Simulation summary

CaCu5-type YCo5 by LDA (VWN) => net magnetic moment μ 1.10 Bohr magnetons per atom; vs measured: saturation moment per atom = 1.37 μB (CaCu5 type, 1.4 K)
tetragonal SrHfO3 by r2SCAN meta-GGA => computed minimum direct band gap 4.730 eV; vs measured: SrHfO3 (Pnma): band gap = 6.1 eV (film, spectroscopic ellipsometry)
trigonal As1 In3 N1 P1 (space group #156) by DFT-LDA => heat of formation -0.03 eV per atom
BeH2 (space group P3121) by HSE06@PBE => computed bandgap energy 6.99 eV
trigonal B1 Bi2 Ga1 (space group #156), -0.8% (0001) biaxial strain by DFT (PBE) => average volume per atom 26.7 Å³/atom
trigonal C1 Si1 (space group #156) by DFT (PBEsol) => average volume per atom 10.3 Å³/atom; vs measured: C1 Si1 (51-layer polytype, R3m): volume = 10.34 Å³/atom (diffraction)
InGa2AsSb2 (space group P3m1), +2.25% shear strain between [0001] and [1-100] by DFT (PBEsol) => average DOS within approximately ±0.2 eV of the Fermi level 0.076 states/eV per atom, strain-induced change in total energy 1.140 meV atom⁻¹, shear stress τ 0.571 GPa
orthorhombic Ge3 N8 Si3 (space group #44), +3% (001) biaxial strain by DFT-LDA => average volume per atom 9.2 Å³/atom
orthorhombic Mn2 O7 Pb4 (space group #64) by PBE+U => unit-cell parameter a 14.12 Å, cell length b 5.523 Å, unit-cell parameter c 10.84 Å
wurtzite MgTe (space group P63mc) by PET-MAD-S 1.6+D3(BJ) (machine-learned potential) => average volume per atom 33.2 Å³/atom; vs measured: volume = 33.00 Å³/atom (diffraction)
CrCoNi2B4 (space group Pm) by SevenNet-l3i5 (machine-learned potential) => arithmetic mean of the Voigt and Reuss shear moduli 86.02 GPa, E_Hill 232.5 GPa, Poisson's ratio (Hill) 0.351, polycrystalline longitudinal sound velocity 7.394 km s⁻¹, transverse wave speed c_T in a polycrystalline solid 3.540 km s⁻¹, θ_D from the mean sound velocity 587.4 K
rhombohedral Ge2 Si5 Sn3 (space group #160), under 3 GPa by DFT (PBEsol) (remark: doubtful) => average DOS within approximately ±0.2 eV of the Fermi level 0.138 states/eV per atom
tetragonal Cd1 Mg2 O4 Zn1 (space group #99) by MACE-MPA-0 (machine-learned potential) => average volume per atom 11.1 Å³/atom
orthorhombic B4 Ba1 Li8 O12 Sr1 (space group #65) by SCAN (remark: doubtful: it includes the strain energy of another functional's geometry) => heat of formation -2.64 eV per atom
ZrTi4Nb3N8 (space group R3m), +2% uniaxial strain along [0001] by DFT-LDA => unit-cell parameter a 3.005 Å, unit-cell parameter c 60.93 Å, crystal density 7.042 g/cm^3, avg. NN distance r_NN 2.127 Å, min. N–1NN distance 2.087 Å, longest N–X distance (X = first-shell neighbor) 2.238 Å
tetragonal O2 Pd1 Sr1 (space group #123) by DFT (PBE) => heat of formation -1.59 eV per atom
Cl2 Zn1, isolated sheet, under an in-plane biaxial strain of -1% by r2SCAN+D3(BJ) => E_vac − E_VBM 8.07 eV
cubic antiperovskite Na3OBr by PBE+D3 => hole eff. mass (directional harmonic avg.) 1.431 m_0
monoclinic Ca1 O4 Zn3 (space group #6) by rigid-ion Morse (force field) => lowest q = 0 optical phonon frequency ν_opt (minus sign if imaginary) 77.56 1/cm
EuGe2-type CaSi2, (11-20)-plane biaxial strain: -2.25%, cell clamped out of plane by DFT-LDA (remark: without LO-TO splitting) => highest optical phonon frequency at Γ 469 1/cm; vs measured: unstrained CaSi2 (layered Zintl phase, R-3m): highest zone-centre phonon = 415 cm⁻¹ (powder, Raman spectroscopy)
trigonal O2 Sn1 Zn1 (space group #156) by MACE-MPA-0 (machine-learned potential) (remark: doubtful: it relaxed to a cell whose proportions differ from the given one's by over 8%) => average volume per atom 17.3 Å³/atom
monoclinic Pb8 S1 Se4 Te3 (space group #6) by rev-vdW-DF2 => average electron effective mass 0.13 m_0
B1 AgCl, initial structure: P21/m by r2SCAN meta-GGA => ΔE relative to the B1 phase -0.02 meV atom⁻¹
orthorhombic C2 Mo1 Nb1 (space group #25), +0.5% (001) biaxial strain by DFT-LDA => computed bandgap energy 0.00 eV